DFT results

r2SCAN predicts that Hf7Si (space group P-6m2) has a ΔH$_f$ of -0.07 eV per atom.
r2SCAN predicts that Au$_3$BiCaF$_2$ (space group P4mm) has a ΔH$_f$ of -1.74 eV per atom.
r2SCAN predicts that La$_2$N$_3$V (space group Immm) has a ΔH$_f$ of -1.45 eV per atom.
r2SCAN predicts that CCaCo (space group P2$_1$/c) has a ΔH$_f$ of -0.12 eV per atom.
r2SCAN gives Fe$_5$Nb$_2$Zr (space group R$\bar{3}$m) a ΔH$_f$ of -0.01 eV per atom.
r2SCAN gives BaS$_3$Zn$_2$ (space group Pmn2$_1$) a ΔH$_f$ of -1.33 eV per atom.
r2SCAN gives AuBa$_5$Hf$_2$O$_{18}$ScSrTi$_2$ (space group I$\bar{4}$m2) a ΔH$_f$ of -3.12 eV per atom.
r2SCAN predicts that B$_2$Mg$_3$N$_4$ (space group Pnna) has a ΔH$_f$ of -1.08 eV per atom.
PBEsol predicts that Co$_2$FeTc (space group Cmcm) has a ΔH$_f$ of -0.03 eV per atom.
r2SCAN gives Cd$_2$Cu$_2$O$_5$ (space group C2/c) a ΔH$_f$ of -0.91 eV per atom.
In experiments on RbSb (P212121), the formation enthalpy is -100 kJ/mol (298.15 K, National Bureau of Standards selected value). r2SCAN+rVV10 gives RbSb (space group P2$_1$2$_1$2$_1$) a ΔH$_f$ of -0.57 eV per atom.
r2SCAN predicts that SrGa2Sn3 (space group P6522) has a ΔH$_f$ of -0.34 eV per atom.